Calculated properties

| Formula | Symmetry | Case | Functional | Remark | Computed band gap [eV] | experiment |
|---|---|---|---|---|---|---|
| InGaAlN3 | I4mm | - | GGA-PBEsol | doubtful: the gap is so narrow that the bands may be crossed or inverted | 0.06 | - |
| Mn2Fe4CoNi5 intermetallic | Pmm2, no. 25 | +1% uniaxial strain along [010] | r²SCAN | - | 0.00 | - |
| Ga3AlTeSe3 | P3m1, no. 156 | at 4 GPa | HSE06+D3 | - | 1.13 | - |
| AgGaSe2 | Ibam | - | v2-sregTM | - | 1.40 | AgGaSe2 (I-42d): band gap 1.7 eV (optical absorption edge) |
| chromium tantalum niobium germanide (CrTa4NbGe6) | P2/m, no. 10 | - | MS1 | - | 0.00 | - |
| Hg3Mg5S7Se | P3m1, no. 156 | - | GGA-PBEsol | - | 0.66 | - |
| columbium carbide | Immm, no. 71 | - | PBEsol+DMFT | - | 0.00 | NbC (phase not stated): band gap 0 eV (a metal, no gap) |
| P2TeSe8 | C2/m | on the lattice of P2TeS8 | r2SCAN+D3(BJ) | - | 0.40 | - |
| InAl4P4As | I-4 | on the lattice of GaAl4P4As | HSE | - | 2.25 | - |
| Pd4In3 intermetallic | I4/mmm, no. 139 | on the lattice of Ag4In3 | DFT-LDA | - | 0.00 | - |
| tin iron aluminum oxide (Sn4FeAl2O) | P-3m1, no. 164 | - | PBEsol+DMFT | - | 0.00 | - |
| Ba4SbTe2Br | I4/mmm, no. 139 | - | PBEsol0 | - | 1.81 | - |
| Al7PAs2Sb4 | R3m, no. 160 | - | MS1 | - | 0.95 | - |
| chromium zinc selenide (CrZn3Se4) | P-43m, no. 215 | spins ferromagnetic | HSE | - | 0.00 | - |
| indium bismuth selenide (In2BiSe) | R-3m, no. 166 | on the lattice of In2BiTe | HSEsol | - | 0.00 | - |
| C6H10Br2N2Pt | P2_1/c, no. 14 | - | rVV10 | - | 2.57 | - |
| CaAu2SiSe4 | I222, no. 23 | - | DD-r2SCANH | - | 2.68 | - |
| hafnium zirconium nickel silicide (Hf2ZrNi4Si4) | Immm, no. 71 | - | vdW-DF3-opt2 | - | 0.00 | - |
| radium molybdenum fluoride (RaMoF6) | R-3m, no. 166 | +1% biaxial strain in the (11-20) plane | r2SCANh | - | 1.66 | - |
| C3H6NSb | C2/c, no. 15 | at 3 GPa | HSE06+D3(BJ) | - | 4.16 | - |
| C6H5FN2 | P-1, no. 2 | - | HSE06+D3(BJ) | - | 4.57 | - |
| AgMnTiSe4 | C2/m | on the lattice of AgMnTiS4 | HSE | - | 0.00 | - |
| antifluorite rubidium(I) oxide | Fm-3m, no. 225 | at 1.5 GPa | SCAN | - | 1.94 | - |
| ZnGa2AsPO7 | R3, no. 146 | - | sX-LDA | - | 3.63 | - |